crystal & symmetry & system & experiment & theory & remark & result \\
\hline
Ag2ReCl6 & Fm-3m & - & - & SCAN & - & largest spin moment on one atom 2.224 μB \\
KMnVF6 & P312 & - & - & r2SCAN meta-GGA & - & largest spin moment on one atom 4.609 μB \\
CaMnO2 & Pmmn & at 2 GPa & - & HSE06 hybrid DFT & - & largest spin moment on one atom 4.430 μB \\
Li14Mn2O9 & P-3 & +3% biaxial strain in the (0001) plane, other dimensions held & - & AM05 & - & largest spin moment on one atom 4.167 μB \\
Ag2Cr3NbS8 & R-3m & spins up-up-down & - & DFT-LDA & - & largest spin moment on one atom 2.429 μB; energy relative to the parallel start 25.88 meV per Cr atom \\
MgPbMn2Te4 & R3m & - & - & DFT-LDA & not the ground state & largest spin moment on one atom 4.714 μB \\
GdLiS$_{2}$ & No. 166 & - & - & MS1 & - & largest spin moment on one atom 6.837 μB \\
U3O8 & Cmmm & started as C222 & - & HSE12s & - & largest spin moment on one atom 0.850 μB \\
Hf$_{2}$Mo$_{2}$TiO$_{10}$ & No. 160 & - & - & MS1 & - & largest spin moment on one atom 1.778 μB \\
LiY$_{2}$RuO$_{6}$ & No. 12 & pressure: 20 GPa & - & HSE06 hybrid DFT & - & largest spin moment on one atom 2.095 μB \\
Cr2OSBr2 & Pmmn & at 1.5 GPa & - & HSE06 hybrid DFT & - & largest spin moment on one atom 3.053 μB \\
LiFeF6 & R-3 & - & - & r2SCAN meta-GGA & - & largest spin moment on one atom 2.533 μB \\
HfVSn3S10 & P3m1 & - & - & HSE06+D3(BJ) & - & largest spin moment on one atom 1.196 μB \\
BaMnOsO$_{6}$ & No. 149 & -4.5% isotropic strain within the (0001) plane & - & DFT (PBEsol) & doubtful & largest spin moment on one atom 2.381 μB; energy relative to the unstrained cell 29.65 meV/atom; mean in-plane stress, positive in tension -10.05 GPa \\
Ag2MoBr6 & R-3 & +1% uniaxial strain along [11-20] & - & HSEsol & - & largest spin moment on one atom 1.845 μB \\
H$_{4}$FeNBr$_{3}$ & No. 173 & - & - & LAK & - & largest spin moment on one atom 3.584 μB \\
Ti$_{3}$Cr$_{2}$C$_{2}$N$_{3}$ & No. 107 & - & - & HSE06 hybrid DFT & - & largest spin moment on one atom 2.814 μB \\
CuMoF$_{6}$ & No. 147 & - & - & r2SCAN meta-GGA & doubtful & largest spin moment on one atom 2.455 μB \\
Sr$_{3}$Fe$_{3}$Si$_{2}$NbO$_{14}$ & No. 150 & 120° spin structure & Sr3Fe3Si2NbO14 (P321): ordered moment 3.87 μB (for Fe, 1.8 K, neutron powder diffraction) & r2SCAN meta-GGA & doubtful: differences from other cells or methods may come from unequal k-meshes, smearings or other settings & largest spin moment on one atom 3.713 μB \\
copper(II) metavanadate & No. 2 & -2.4% (001) biaxial strain, out-of-plane dimension fixed & unstrained CuV2O6 (triclinic, P-1): ordered moment 0.7 μB (for Cu, 0 K, powder neutron diffraction with NMR extrapolation) & r2SCAN meta-GGA & - & largest spin moment on one atom 0.658 μB; energy relative to the unstrained cell 8.321 meV/atom; mean in-plane stress, positive in tension -4.707 GPa \\
NiTa$_{2}$Cl$_{12}$ & No. 2 & -2.4% uniaxial strain parallel to [100] & - & r2SCAN+rVV10 & - & largest spin moment on one atom 1.604 μB; energy relative to the unstrained cell 1.998 meV/atom; uniaxial stress, positive in tension -1.165 GPa \\
γ-manganous sulfide & - & uudd state & MnS (wurtzite, P63mc): ordered moment 5 μB (for Mn) & DFT (PBEsol) & - & largest spin moment on one atom 4.212 μB; energy relative to the parallel start -126.5 meV per Mn atom \\
CaMnSb$_{2}$ & No. 129 & - & - & PBEsol+SOC & - & largest spin moment on one atom 3.693 μB; largest orbital moment on one atom, in size 0.043 μB \\
UO$_{2}$Br & No. 63 & +0.8% uniaxial strain parallel to [100] & - & rVV10 & - & largest spin moment on one atom 0.870 μB; energy relative to the unstrained cell 1.398 meV/atom; uniaxial stress, positive in tension 2.635 GPa \\